DFT results

1. copper(I) iodide (CuI) [P3m1]: hybrid DFT (HSE06) theoretical VBM–CBM gap 2.85 eV [observed: CuI (F-43m): band gap = 2.95 eV]
2. Ti2PtZn [P4mm], (110)-oriented surface, film 9.1 angstroms in thickness: DFT-LDA theoretical VBM–CBM gap 0.00 eV